DFT results

ScZrTe₆ [No. 6]
functional: DFT (PBE)
magnetic moment: 0.00 μB per atom

C15 SmRh₂
functional: r2SCAN meta-GGA
volume: 18.0 Å³ per atom
experiment: volume 17.61 Å³/atom (diffraction)

(112)-oriented LaPt₃B surface [No. 99]
functional: r2SCAN+rVV10
surface energy: 1.68 J/m²

Ba₂NiSi [No. 63]
functional: r2SCAN meta-GGA
computed band gap: 0.00 eV

Cu2ScAlO4 [C2/m]
functional: HSE06 hybrid DFT
magnetic moment: 0.00 μB per atom

20 µm of 3C-C, doped to 2e15 cm⁻³
functional: Quantum ESPRESSO (PBE)
remark: an upper limit
log10 of the tunnelling current at breakdown: -20 A/cm²

ScGeSbO6 [P321]
functional: r2SCAN meta-GGA
magnetic moment: 0.00 μB per atom

AuThTe [P4/nmm]
functional: r2SCAN+rVV10
volume: 27.2 Å³ per atom